Computed values

Q: What does PBE+D3 give for rock-salt sodium bromide in Fm3̄m?
A: The computed band-gap energy is 4.22 eV.
When it is measured, the band gap is 7.5 eV (rock-salt, approximate).

Q: What does HSE06 give for B1 cadmium(II) sulfide?
A: The computed band-gap energy is 1.24 eV.
In the lab, CdS (hexagonal, P63mc) shows a band gap of 2.42 eV.

Q: What does LDA give for the (100) facet of CsPbBr₃ (cesium lead tribromide) in I4/mcm (film thickness 12.5 Å)?
A: The computed band-gap energy is 2.20 eV.

Task: estimate the RPBE+D3 result for the (110) facet of SnS₂ (tin(IV) sulfide) in I4̄2d (film thickness 5.7 Å).
Answer: computed band-gap energy 1.91 eV
Measurements on bulk SnS2 (2H polytype, hexagonal layered, P-3m1) find a band gap of 2.25 eV (single crystal, 300 K, FTIR optical absorption).

Q: What does PBE+D3(BJ) give for a two-dimensional structure of Zr₃TaTe₈ in P2/m (layer count 2)?
A: The computed band-gap energy is 0.00 eV.

Task: estimate the PBEsol result for the SiGe₂N₄ (010) surface in P2₁/m (film thickness 6.0 Å).
Answer: computed band-gap energy 1.45 eV

Task: estimate the PBE result for a film with its surfaces parallel to the (100) planes of RhGe (rhodium monogermanide) (thickness ≈ 9 Å, Sb substituted for the outermost Ge).
Answer: computed band-gap energy 0.00 eV

Q: What does LDA give for a film with its surfaces parallel to the (100) planes of MnP (manganese monophosphide) (thickness ≈ 8 Å, B substituted for the outermost P)?
A: The computed band-gap energy is 0.00 eV.

Task: estimate the rSCAN result for cubic diamond (carbon).
Answer: computed band-gap energy 4.30 eV
When it is measured, the band gap is 5.47 eV (diamond).

Task: estimate the HSE06 result for the zinc-blende aluminium arsenide (110) surface (film thickness 6.0 Å).
Answer: computed band-gap energy 0.85 eV
In the lab, bulk AlAs (cubic, F-43m) shows a band gap of 2.16 eV (indirect).

Q: What does HSE06 give for β-carborundum?
A: The computed band-gap energy is 2.28 eV.
Experimentally, it has a band gap of 2.36 eV (3C, 298 K).

Q: What does LDA give for a (110) film of PbSnTe2 (about 10 Å thick ({100} on the underlying cubic axes), with Pt for the outermost Sn)?
A: The computed band-gap energy is 0.00 eV.

Task: estimate the PBEsol result for Cu₂NiO₄ in Imma.
Answer: computed band-gap energy 0.00 eV

Q: What does r2SCAN0 give for the YAlInN₃ (112̄0) surface in P3m1 (film thickness 4.8 Å)?
A: The computed band-gap energy is 1.76 eV.

Q: What does HSEsol give for GeSb₂S₂Te₂ in R3m?
A: The computed band-gap energy is 0.39 eV.

Task: estimate the PBEsol result for the delafossite silver indium oxide (112̄0) surface in R3̄m (film thickness 4.9 Å).
Answer: computed band-gap energy 0.66 eV
Experiment gives AgInO2 (R-3m) an optical gap of 2.1 eV (from a Tauc plot, at an unstated temperature, by diffuse reflectance, on a powder).